Calculated properties

Q: What does PBEsol give for TaZn₃ (Pm3̄m)?
A: The density is 10.80 g/cm³, the mean distance to the nearest neighbour is 2.737 Å, the lattice constant a is 3.870 Å and the mean distance from the Zn site to its 12 nearest neighbours is 2.737 Å.

Q: What does r2SCAN give for Ba3WS6 (Fm-3m)?
A: The density is 4.506 g/cm³, the mean distance to the nearest neighbour is 2.689 Å, the lattice constant a is 10.51 Å and the mean distance from the S site to its first shell of neighbours is 2.364 Å.

Q: What does PBEsol give for TiMo7 (Im-3m)?
A: The density is 9.788 g/cm³, the mean distance to the nearest neighbour is 2.706 Å, the lattice constant a is 6.250 Å and the mean distance from the Ti site to its 8 nearest neighbours is 2.706 Å.

Q: What does r2SCAN give for cubic CsPbF₃?
A: The density is 5.844 g/cm³, the mean distance to the nearest neighbour is 2.616 Å, the lattice constant a is 4.832 Å and the mean distance from the F site to its 2 nearest neighbours is 2.416 Å.
Experimentally, CsPbF3 (Pm-3m) has a density of 6 g/cm³ and a = 4.8 Å (diffraction).